Calculated properties

When Ba2AlTaO6 (barium aluminum tantalate) (Fm-3m) is calculated with SevenNet-0 (machine-learned potential), the mean atomic volume is 13 Å^3/atom. When Zr3N2 (R3m) is calculated with PET-OMat-S (machine-learned potential), the mean atomic volume is 15 Å^3/atom. We ran DFT (PBE) on SnSi7 (Pm) (-1.5% biaxial strain in the (001) plane) and found that its mean atomic volume is 22 Å^3/atom. We ran PBE+D3(BJ) on HfVS4 (P-6m2) and found that its mean atomic volume is 19 Å^3/atom. When In2GaAl2P5 (Cm) is calculated with GFN1-xTB (tight binding), the mean atomic volume is 23 Å^3/atom. When Ga4AlP4As (Imm2) (biaxial ε∥ = +1.6%, (001) plane) is calculated with PET-OMat-S (machine-learned potential), the mean atomic volume is 22 Å^3/atom. We ran DFT (PBE) on LuIn2GaO6 (R3) and found that its mean atomic volume is 13 Å^3/atom. Measurements on Na3N (Pm-3m) find a volume of 26.37 Å³/atom (293 K, diffraction). We ran DFT (PBEsol) on Na3N (trisodium nitride) (P6_3/mmc) and found that its mean atomic volume is 16 Å^3/atom. In experiments on unstrained DyTaO4 (P2/c), the volume is 12.36 Å³/atom (diffraction). When DyTaO4 (dysprosium orthotantalate) (P2/c) (biaxial ε∥ = +1%, (010) plane) is calculated with PET-OMat-S (machine-learned potential), the mean atomic volume is 13 Å^3/atom. We ran DFT-LDA on AlInN2 (R-3m) (+0.75% [0001] uniaxial strain) and found that its mean atomic volume is 10 Å^3/atom. We ran PET-OMAD-S (machine-learned potential) on Sn3SiC4 (P-43m) (biaxial ε∥ = -0.75%, (001) plane) and found that its mean atomic volume is 14 Å^3/atom. We ran DFT (PBEsol) on CsCl-type TiZn and found that its mean atomic volume is 15 Å^3/atom.